Simulation summary

YHSe (space group P-6m2) was studied in G0W0 from r2SCAN, before the exciton, where its calculated G0W0 band gap without excitonic effects equals 2.75 eV.
C<sub>6</sub>CrMo<sub>3</sub>Ti<sub>2</sub> (space group P3m1) was studied in r²SCAN, where its magnetization M equals 0.00 μB/atom.
GaHf<sub>3</sub>N (space group Cmcm) was studied in GGA-PBEsol, where its magnetization M equals 0.00 μB/atom.
Within r²SCAN, the (10-10) surface of GaNTi<sub>2</sub> (space group P6<sub>3</sub>/mmc) is found to have a work function Φ of 3.88 eV.
Mg<sub>3</sub>O<sub>12</sub>SrTlV<sub>3</sub> (space group Imma) was studied in r²SCAN, where its mass density equals 4.54 g/cm^3 and its cohesion energy equals 5.59 eV/atom.
Within r²SCAN, O3-lithium titanium disulfide is found to have a maximum local magnetic moment of 0.76 μ_B, a saturation magnetisation μ_0M_s of 0.00 T, an absolute spin polarisation at the Fermi level of 0.00 % and a magnetic energy difference ΔE = E<sub>other</sub> − E<sub>FM</sub> (lowest-energy other order) of -4 meV per magnetic atom.
GaSiS (space group R-3m) was studied in r2SCAN+D4, where its calculated E<sub>g</sub> equals 1.42 eV.
Si9As7 (space group P2/m) (temperature: 300) was studied in Boltzmann equation in PET-MAD, on a structure that the potential relaxed and DFT didn't, where its average lattice thermal conductivity at room temperature from the Boltzmann transport equation with a machine-learned potential equals 19.06 W/m·K, its largest eigenvalue of the κ<sub>l</sub> tensor at room temperature (MLIP + BTE) equals 40.31 W/m·K, its lowest principal lattice thermal conductivity (LTC) at room temperature from a phonon BTE calculation with a machine learning potential (MLP) equals 1.06 W/m·K, its anisotropy factor κ<sub>lat</sub>(max)/κ<sub>lat</sub>(min) at room temperature from the BTE with MLIP force constants equals 38.09, its κ<sub>L</sub>,avg (300 K, isotopically pure, BTE, MLIP) equals 19.18 W/m·K and its mean relative phonon linewidth at room temperature (BTE, machine-learning potential) equals 0.44 %.
CdCs<sub>2</sub>GeTe<sub>4</sub> (space group C2) was studied in r²SCAN, where its ε<sub>∞</sub> (r2SCAN) equals 5.66.
ZrV2O7 (space group R-3) was studied in r²SCAN, where its highest zone-centre vibrational wavenumber excluding the longitudinal-optical (LO) shift equals 1018 cm-1, its Raman shift of the strongest line from 700 to 1400 cm⁻¹ equals 797 cm-1, its absolute Raman efficiency of the dominant line in the 700–1400 cm⁻¹ window equals 998.1 10⁻⁹ per cm and steradian, its fraction of the full spectrum's integrated Raman intensity due to the strongest line from 700 to 1400 cm⁻¹ equals 57 % and its total Raman scattering efficiency in the 700–1400 cm⁻¹ range (excluding LO modes) equals 1284.9 10⁻⁹ per cm and steradian. As measured, ZrV2O7 (Pa-3) has a highest zone-centre phonon of 1023 cm⁻¹ (powder, 295 K, Raman).
The (221) surface of AuCu3-type YIn3 (space group Pm-3m) was studied in r²SCAN, where its surface energy equals 0.84 J m⁻².
Al<sub>2</sub>Co<sub>4</sub>MnSc (space group P4/mmm) was studied in r²SCAN, where its mass density equals 6.49 g/cm^3, its cohesion energy equals 4.54 eV/atom and its electronic density of states at the Fermi level N(E<sub>F</sub>) equals 0.164 per eV per atom.
The (100) surface of O<sub>3</sub>Sn<sub>2</sub>Zn (space group Cmc2<sub>1</sub>) was studied in r²SCAN, where its surface energy equals 0.07 J m⁻².
Within r²SCAN, S<sub>2</sub>Sc<sub>2</sub>Se<sub>2</sub>Te<sub>3</sub>Y<sub>2</sub> (space group P2/m) is found to have a modulus of rigidity of 18 GPa and an elastic modulus of 46 GPa.
Ga2BiSb (space group I-42d) was studied in r2SCAN+rVV10, where its ΔE<sub>f</sub> equals -0.10 eV/atom.
Within r2SCAN+rVV10, realgar (As4S4) (space group P21/c) is found to have a cell volume per atom of 24.7 Å³/atom. In experiments on it, the volume is 24.98 Å³/atom (diffraction).
Ba<sub>6</sub>CoO<sub>18</sub>Sc<sub>2</sub>Ta<sub>3</sub> (space group R-3m) was studied in r2SCAN with spin-orbit coupling, where its Rashba-like share of the spin pattern at the bottom of the conduction band (r2SCAN meta-GGA) equals 0.00 % and its valley splitting at the valence band maximum (r2SCAN) equals 0.000 meV.
Within r²SCAN, TiVAlN (space group P63mc) is found to have a cell volume per atom of 12.3 Å³/atom.
Within r2SCAN+rVV10, bct tin (space group I4/mmm) is found to have a calculated E<sub>g</sub> of 0.00 eV. When Sn (α (gray tin)) is measured, the band gap is 0.0 eV.
BiLaOSe<sub>2</sub> (space group R-3m) (temperature: 300, grain: 50) was studied in Boltzmann equation in r2SCAN+rVV10, where its average lattice thermal conductivity at room temperature from the Boltzmann transport equation with r2SCAN equals 3.11 W/m·K, its lowest principal lattice thermal conductivity at room temperature from the phonon Boltzmann equation with r2SCAN force constants equals 1.17 W/m·K, its ratio of largest to smallest principal lattice thermal conductivity at room temperature from the phonon Boltzmann equation at the r²SCAN level equals 3.48, its average phonon linewidth-to-frequency ratio at room temperature from the Boltzmann transport equation with r2SCAN equals 2.17 %, its coherence fraction κ<sub>C</sub>/(κ<sub>P</sub> + κ<sub>C</sub>) at room temperature from r2SCAN BTE calculations equals 5.11 % and its direction-averaged lattice thermal conductivity κ<sub>L</sub> for 50 nm grains at room temperature from dispersion-corrected r2SCAN equals 1.8 W/m·K.
The (001) surface of ruarsite (AsRuS) was studied in r²SCAN, where its surface energy equals 1.25 J m⁻².
Within r²SCAN, Al<sub>3</sub>MnOs (space group P4/mmm) is found to have a magnetization M of 0.58 μB/atom.
Within r²SCAN, NPdTi<sub>3</sub> (space group Pm-3m) is found to have a cell volume per atom of 13.7 Å³/atom.
ScPtAl (space group Pnma) was studied in r²SCAN, where its cell volume per atom equals 17.5 Å³/atom.